Calculations on Ge4Si3C [Pm] with PET-OMAD-S (machine-learned potential) yield a volume per atom of 18.4 Å³/atom.

Calculations on HfSiO4 [I41md] with DFT-PBE yield a volume per atom of 10.4 Å³/atom. In the lab, HfSiO4 (I41/amd) shows a volume of 10.73 Å³/atom (diffraction).

Calculations on NbRh [Pmma] ([010] axis strained uniaxially by +1%) with CHGNet 0.3.0 (machine-learned potential) yield a volume per atom of 16.2 Å³/atom. As measured, unstrained NbRh (Pmma) has a volume of 15.25 Å³/atom (diffraction).

Calculations on magnesium metastannate (MgSnO3) [R3c] (under 5 GPa pressure) with DFT (r2SCAN) yield a volume per atom of 10.8 Å³/atom.

Calculations on TiMoN2 [P3m1] with PET-OMat-S (machine-learned potential) yield a volume per atom of 10.0 Å³/atom.

Calculations on Ti2Mo2CN [I-4m2] ((100) in-plane biaxial strain of -1.2%) with PET-OMAD-S (machine-learned potential) yield a volume per atom of 12.1 Å³/atom.

Calculations on BaSrBi [Imm2] (-1.2% biaxial strain in the (100) plane) with DFT-PBE yield a volume per atom of 42.6 Å³/atom.

Calculations on rock salt scandium nitride with MS2 yield a volume per atom of 11.4 Å³/atom. Measurements on it find a volume of 11.46 Å³/atom (diffraction).